DFT results

NbTiMoN3 (Amm2) / LDA / near-Fermi-level density of states (DOS, window half-width ≈ 0.2 eV) 0.132 states/eV per atom
LiMgP (P4/nmm) / HSE06@PBE / calculated Eg 2.22 eV; vs experiment: LiMgP (cubic MgAgAs type (C1b, half-Heusler), F-43m): band gap = 2.3 eV (powder, 300 K, UV-Vis diffuse reflectance)
SnSiO4 (Cmmm), -1% biaxial strain in the (010) plane / SevenNet-l3i5 (machine-learned potential) / ΔE vs. the undeformed cell 4.335 meV/atom / average in-plane stress (tensile positive) -7.004 GPa
AuInCr4Te8 (F-43m) / MACE-MPA-0 (machine-learned potential) / lowest q = 0 optical phonon frequency ν_opt (minus sign if imaginary) 52.22 1/cm
ZrRuN2 (R-3m) / PW91 / atomic volume 10.8 Å^3/atom
KTl2AsO4 (I-42m) / LDA / atomic volume 18.3 Å^3/atom
α-Sn, +3% uniaxial strain along [111] / PET-MAD-S 1.6 (machine-learned potential) / ΔE vs. the undeformed cell 6.158 meV/atom / σ (uniaxial, tension positive) 1.825 GPa
Ge3S2Se (P-3m1) / PBEsol / crystallographic density Dx 5.039 g/cm³ / average nearest-neighbor distance ⟨dNN⟩ 2.694 Å / a-axis lattice constant 3.830 Å / c lattice constant 9.362 Å / ⟨d⟩ from the Ge site to its 6 NNs 2.707 Å
lonsdaleite (C) (P63/mmc), +1.6% biaxial strain in the (0001) plane / PBE / hole conductivity effective mass (directional harmonic mean) 0.459 m0 / ΔE vs. the undeformed cell 11.00 meV/atom / average in-plane stress (tensile positive) 19.02 GPa; vs experiment: unstrained C (diamond, Fd-3m): hole mass = 0.75 m_e (298 K)
Co3Ge2 (P-6m2) / r2SCAN (remark: doubtful) / elastic stiffness constant C44 38.24 GPa / polycrystalline Poisson's ratio ν (Hill average) 0.344 / longitudinal wave velocity of the polycrystalline aggregate 5.213 km/s / polycrystalline shear wave velocity 2.541 km/s / Debye temperature from elastic wave velocities 363.5 K
Hf2GeSiO8 (Cmm2), +3.6% shear strain between [001] and [100] / r2SCAN / hole conductivity effective mass (directional harmonic mean) 2.036 m0 / ΔE vs. the undeformed cell 5.418 meV/atom / shear stress 4.619 GPa
CdPO3 (R3), +1.2% uniaxial strain along [0001] / LDA (remark: doubtful) / hole conductivity effective mass (directional harmonic mean) 5.023 m0
corundum-type In2O3 (R-3c) / LDA / formation energy -1.80 eV/atom; vs experiment: formation enthalpy = -925.92 kJ/mol (α, 298 K)
CoAgCu2 (Pmm2), +1.6% uniaxial strain along [001], other dimensions held / AM05 / near-Fermi-level density of states (DOS, window half-width ≈ 0.2 eV) 0.895 states/eV per atom / mean Fermi velocity ⟨vF⟩ 2.908 10⁵ m/s / spin polarisation near the Fermi level -62.48 % / max. atomic spin moment ms 1.540 μ_B / ΔE vs. the undeformed cell 1.908 meV/atom / σ (uniaxial, tension positive) 3.176 GPa
Pb4Sb2S5Te2 (R-3m), -1.6% uniaxial strain along [1-100] / r2SCAN / me* 0.13 m0
2H-InCuO2, at 3 GPa / PBEsol / atomic volume 13.5 Å^3/atom; vs experiment: InCuO2 (R-3m) at ambient pressure: volume = 13.60 Å³/atom (diffraction)
TaSSe (P-6m2) / PBE+D3(BJ) / near-Fermi-level density of states (DOS, window half-width ≈ 0.2 eV) 0.785 states/eV per atom
fluorite-type MgF2 / PBE0@PBE / calculated lowest direct bandgap 9.816 eV; vs experiment: MgF2 (P42/mnm): band gap = 12.2 eV
HfTiO4 (I-4m2), +1.5% biaxial strain in the (110) plane, other dimensions held / LDA / calculated lowest direct bandgap 2.450 eV
CuAu-type InGaP2, -2% biaxial strain in the (001) plane / PET-OMat-S (machine-learned potential) / atomic volume 23.0 Å^3/atom
H4PF (P6_3mc) / r2SCAN (remark: doubtful) / hole conductivity effective mass (directional harmonic mean) 5.421 m0
AlInGa2O6 (P-3m1) / PBEsol / static dielectric constant 16.6
TiVGe2 (Pmmm) / PBE / calculated Eg 0.00 eV
LiAgCl2 (R-3m) / LDA / lowest q = 0 optical phonon frequency ν_opt (minus sign if imaginary) 99.23 1/cm